Calculated properties

Q: What does r2SCAN meta-GGA give for the hexagonal Ba₃(BO₃)P(10-12) surface (space group P6₃/mmc) (remark: may be polar)?
A: The surface formation energy is 0.93 J m⁻².

Q: What does HSE06 with spin-orbit coupling where it matters, averaged at 300 K, over all directions give for tetragonal Cu₂Ga₂Si₃P₄S₄ (space group P-4) (carriers: holes)?
A: The direction-averaged hole mass from HSE06 is 0.65 m_0.

Task: estimate the r2SCAN meta-GGA result for orthorhombic CaSc₄O₆ (space group Cmcm).
Answer: enthalpy of formation -3.48 eV atom⁻¹

Task: estimate the GW (G0W0@r²SCAN) result for Cs3LiAg2TeS2 (space group P21/m) (start: r²SCAN).
Answer: calculated E_g 2.56 eV

Task: estimate the r²SCAN+U result for Cs8Mo3O12(AsO4) (space group P-1).
Answer: volume per atom 23.1 Å3/atom

Q: What does r2SCAN meta-GGA give for a neutral S monovacancy in tetragonal ZnCoS₂ (space group I-42d) (S-rich growth conditions)?
A: The defect formation energy is 4.16 eV.

Q: What does r2SCAN meta-GGA give for the alpha-ThP₂O₇(100) surface?
A: The surface formation energy is 0.67 J m⁻².

Task: estimate the rev-vdW-DF2 result for 3R-MoS₂ (space group R3m).
Answer: volume per atom 17.9 Å3/atom
Measurements on it find a volume of 17.61 Å³/atom (diffraction).

Task: estimate the r2SCAN meta-GGA result for tetragonal Ra₄CuAsS₃ (space group P4/nmm).
Answer: enthalpy of formation -1.71 eV atom⁻¹

Task: estimate the r²SCAN+rVV10 result for the monoclinic Li₉MgIrPd₇In₆(110) surface (space group P2).
Answer: surface formation energy 1.12 J m⁻²

Q: What does r²SCAN+U give for interstitial H in rhombohedral CeNdAl₂O₆ (space group R32) (remark: may include the filling of a band)?
A: The binding energy (BE) of one additional H atom is -3.44 eV.

Q: What does r²SCAN+rVV10 give for tetragonal Ga₂Te₃ (space group P4₂/mnm)?
A: The energy above the convex hull of competing phases is 32 meV/atom.

Q: What does r2SCAN meta-GGA give for rhombohedral Ta₅Sn₂C₄ (space group R-3m)?
A: The total magnetic moment per atom is 0.00 Bohr magnetons per atom.

Q: What does r²SCAN+rVV10 give for a neutral Sb monovacancy in trigonal Bi₂SbSe₃ (space group P-3m1)?
A: The total magnetic moment change ΔM upon vacancy formation is 0.00 μB.

Task: estimate the r2SCAN meta-GGA result for tetragonal SrIr₄Al₂Si₂ (space group I4/mmm).
Answer: calculated E_g 0.00 eV

Q: What does r²SCAN+rVV10 give for the (101) surface of DyScS3 (space group Pnma)?
A: The surface formation energy is 0.96 J m⁻².